DFT results

Compound  Symmetry  System  Method  Remark  Result  lab value
tetragonal CuAgGaAlO4  I-4, #82  -  PBEsol+U  -  volume 12.1 Å³ per atom  -
rhombohedral NaGaIn2Br6  R-3, #148  -  GGA-PBEsol  -  elastic constant C13 11.15 GPa; elastic constant C33 19.22 GPa; elastic constant C44 5.81 GPa; Poisson's ratio (Hill average) 0.353; longitudinal speed of sound in a polycrystal 2.234 km/s; transverse speed of sound in a polycrystal 1.064 km/s  -
orthorhombic CdHgZnS3  Imm2, #44  -  GGA-PBEsol  -  energy of formation -0.54 eV per atom  -
orthorhombic ordered W0.5Mo0.5Pt  Cmmm, #65  -  HSE12  -  calculated band gap 0.00 eV  -
orthorhombic Y2PdSn  Amm2, #38  -  r2SCAN meta-GGA  -  density 6.645 g/cm³; mean distance to the nearest neighbour 2.968 Å; lattice constant a 4.449 Å; lattice constant b 4.037 Å; lattice constant c 11.21 Å; mean distance from the Sn site to its 9 nearest neighbours 3.071 Å  -
tetragonal CaTaGe  P4/nmm, #129  -  r²SCAN+SOC  -  volume 22.0 Å³ per atom  -
Ti2Co  I4/mmm  at 4 GPa  HISS  -  net moment 0.15 μB per atom  -
tetragonal BaAgSiGe2  I4mm, #107  -  HSE06 hybrid DFT  -  density of states within about 0.2 eV of the Fermi level 0.193 states/eV per atom  -
tetragonal rubidium tetrabromozincate  I4/mmm, #139  -  GGA-PBEsol  -  volume 32.6 Å³ per atom  Rb2ZnBr4 (Pna21): volume 35.64 Å³/atom (diffraction)
triclinic InSe3  P1, #1  -  M08-HX  -  calculated band gap 3.79 eV  -
orthorhombic LaScPt2  Amm2, #38  -  r²SCAN+SOC  -  energy of formation -1.17 eV per atom  -
CaMg6Sc  P-6m2  -  PET-OMat-S (machine-learned potential)  without LO-TO splitting  top optical phonon 247 cm⁻¹  -
tetragonal VAu  P4/nmm, #129  at a pressure of 16 GPa  HSE06 hybrid DFT  -  net moment 0.46 μB per atom  -
tetragonal ordered Hf0.5Zr0.5Cu  P4mm, #99  -  HSE06 hybrid DFT  without LO-TO splitting  top optical phonon 205 cm⁻¹  -
BaHfAs2  R-3m  -  GGA-PBEsol  -  energy of formation -1.08 eV per atom  -
tetragonal Sc2GaAlN4  I-4, #82  +0.8% biaxial strain parallel to (001)  GGA-PBEsol  -  volume 12.5 Å³ per atom  -
monoclinic ordered Ni5Sn0.5Ge0.5  C2/m, #12  -  vdW-DF-C09  -  density of states within about 0.4 eV of the Fermi level 1.335 states/eV per atom; spin polarisation near the Fermi level -16.70 %; largest spin moment on one atom 0.192 μB  -
trigonal Cu2Al3  P-3m1, #164  +2% strain applied along the [11-20] axis  r2SCAN meta-GGA  -  volume 14.7 Å³ per atom  -
NbIrRhPt  Pmmm  -  HSE06 hybrid DFT  -  lowest optical phonon at the zone centre (negative if imaginary) 117.7 cm⁻¹  -
tetragonal HfNb3Zn4  I4/mmm, #139  -  r2SCAN meta-GGA  -  volume 16.3 Å³ per atom  -
Ba2V3O9  P21  +2.25% uniaxial strain along [001]  MS-PBEl  -  calculated band gap 0.88 eV  -
monoclinic In2ZnGeN4  Pm, #6  using the In2ZnSnN4 cell parameters  GGA-PBEsol  -  lowest optical phonon at the zone centre (negative if imaginary) 92.53 cm⁻¹  -
body-centered cubic molybdenum  -  ε_biax = +1.6% in the (110) plane, all other strains zero  r2SCAN meta-GGA  -  density of states within about 0.2 eV of the Fermi level 0.578 states/eV per atom; mean Fermi velocity 8.010 10⁵ m/s; Drude plasma energy (mean over directions) 8.339 eV; resistivity times mean free path, ρλ (mean over directions) 6.516 10⁻¹⁶ Ω m²; energy relative to the unstrained cell 14.78 meV/atom; mean in-plane stress, positive in tension 9.163 GPa  Mo (Im-3m): product of resistivity and mean free path 6.2 10⁻¹⁶ Ω m² (film, 295 K, by Fuchs' model, Fuchs-Sondheimer fit of resistivity against thickness); unstrained Mo (Im-3m): plasma energy 7.2 eV (295 K, Drude fit)
orthorhombic ordered Si0.5Ge0.5  Pmma, #51  +3% biaxial strain parallel to (010)  PBEsol on HSE06 bands with spin–orbit coupling  -  electron mobility at 300 K (normal to the strained plane) 16160 cm²/(V s)  -
cubic Ca3PbO5  P-43m, #215  -  MACE-MPA-0 (machine-learned potential)  without LO-TO splitting  top optical phonon 534 cm⁻¹  -
trigonal MgTlBiCl6  P312, #149  +2.4% biaxial strain parallel to (11-20)  r²SCAN+rVV10+SOC  -  volume 30.4 Å³ per atom  -
B19 MoRh  Pmma, #51  shear strain of +3% between the [100] and [001] directions  DFT-LDA  -  calculated band gap 0.00 eV  unstrained MoRh (phase not stated): band gap 0 eV (a metal, no gap)
orthorhombic MoPd3  Pmmn, #59  -  optPBE-vdW  -  calculated band gap 0.00 eV  -
rhombohedral Pb4SnSe3Te2  R3m, #160  -  LC-ωPBE  -  volume 30.4 Å³ per atom  -
ZnPb3O4  Pmm2  -  rVV10  -  bulk modulus 29 GPa  -
tetragonal ZnMoPt6  P4/mmm, #123  using the MgMoPt6 cell parameters  TPSS  -  density of states within about 0.2 eV of the Fermi level 0.688 states/eV per atom  -
trigonal Mg3Zn3SeTe5  P3m1, #156  -  PET-MAD-S 1.6 (machine-learned potential)  -  mean lattice thermal conductivity at 300 K 5.518 W/(m K); lattice thermal conductivity across the c axis at 300 K 5.853 W/(m K); lattice thermal conductivity along the c axis at 300 K 4.848 W/(m K); mean lattice thermal conductivity at 300 K with a single isotope of each element 5.680 W/(m K)  -